Computed values

Task: estimate the DFT (PBE) result for BiInN$_{2}$ (space group R$\bar{3}$m, #166).
Answer: B$_{0}$ 137 GPa

Experimentally, LiC (Immm) has a bulk modulus of 39 GPa (powder, synchrotron XRD in a diamond anvil cell).
Task: estimate the DFT (PBEsol) result for LiC (space group I41/acd).
Answer: B$_{0}$ 43 GPa

Task: estimate the MACE-MPA-0 (machine-learned potential) result for CoGeNi$_{3}$Si$_{3}$ (space group Pm, #6).
Answer: B$_{0}$ 164 GPa

Q: What does DFT (PBE) give for AlCu$_{2}$Ni (space group F$\bar{4}$3m, #216)?
A: The B$_{0}$ is 149 GPa.

Task: estimate the MACE-MPA-0 (machine-learned potential) result for LaSc2N3 (space group P-3m1).
Answer: B$_{0}$ 166 GPa

When WN (P-6m2) is measured, the bulk modulus is 342 GPa (powder, hydrostatic volume compression).
Task: estimate the DFT (PBE) result for WN (space group P63mc).
Answer: B$_{0}$ 303 GPa

Task: estimate the MACE-MPA-0 (machine-learned potential) result for AsGa$_{3}$P$_{2}$ (space group P3m1, #156) (cell parameters taken from In$_{3}$P$_{2}$As).
Answer: B$_{0}$ 17 GPa

Task: estimate the PET-OMAD-S (machine-learned potential) result for C$_{3}$NbTaW (space group P3m1, #156).
Answer: B$_{0}$ 311 GPa

Task: estimate the PET-OMat-S (machine-learned potential) result for CdSn$_{3}$Te$_{4}$ (space group Pm$\bar{3}$m, #221).
Answer: B$_{0}$ 40 GPa

Task: estimate the PET-OMat-S (machine-learned potential) result for ordered In$_{0.75}$Ga$_{0.25}$Sb (space group P$\bar{4}$3m, #215).
Answer: B$_{0}$ 37 GPa

Q: What does rev-vdW-DF2 give for CaHfLi$_{2}$Sn$_{4}$ (space group P4/mmm, #123)?
A: The B$_{0}$ is 47 GPa.

Task: estimate the SevenNet-l3i5 (machine-learned potential) result for In$_{4}$NP$_{3}$ (space group P$\bar{4}$3m, #215).
Answer: B$_{0}$ 60 GPa

Q: What does SevenNet-l3i5 (machine-learned potential) give for AlNi$_{4}$Si (space group P$\bar{6}$m2, #187)?
A: The B$_{0}$ is 194 GPa.

When Ge (diamond, Fd-3m) is measured, the bulk modulus is 75 GPa (single crystal, adiabatic).
Task: estimate the SevenNet-l3i5 (machine-learned potential) result for BC8 germanium.
Answer: B$_{0}$ 50 GPa

Task: estimate the MACE-MPA-0 (machine-learned potential) result for SrAl2HfO6 (space group P-3m1).
Answer: B$_{0}$ 150 GPa

Task: estimate the PET-OMat-S (machine-learned potential) result for Cu$_{3}$Mn (space group P4/mmm, #123) (remark: not the ground state).
Answer: B$_{0}$ 114 GPa

Task: estimate the DFT (PBE) result for rock-salt germanium carbide (space group Fm$\bar{3}$m, #225).
Answer: B$_{0}$ 163 GPa

Measurements on InP (F-43m) find a bulk modulus of 71 GPa (cubic).
Q: What does r2SCAN+D3(BJ) give for zinc-blende InP (space group F-43m)?
A: The B$_{0}$ is 71 GPa.

Task: estimate the DFT (PBE) result for ordered Cd$_{0.5}$Hg$_{0.5}$Se (space group Pmn2$_{1}$, #31).
Answer: B$_{0}$ 44 GPa

Experiment gives unstrained HgS (phase not stated) a bulk modulus of 68.6 GPa.
Task: estimate the DFT (PBE) result for β-HgS (space group F-43m) (on the lattice of CdS).
Answer: B$_{0}$ 60 GPa

Q: What does MACE-MPA-0 (machine-learned potential) give for MgCd6O7 (space group C2/m)?
A: The B$_{0}$ is 123 GPa.

Experiment gives Cu2ZnSnS4 (ordered kesterite, I-4) a bulk modulus of 74 GPa (300 K, high-pressure powder XRD).
Task: estimate the vdW-DF-cx result for stannite CZTS.
Answer: B$_{0}$ 80 GPa

Task: estimate the PET-MAD-S 1.6 (machine-learned potential) result for InW$_{3}$ (space group Fm$\bar{3}$m, #225).
Answer: B$_{0}$ 244 GPa

Task: estimate the PET-OMat-S (machine-learned potential) result for Be3CaO4 (space group I-42m).
Answer: B$_{0}$ 141 GPa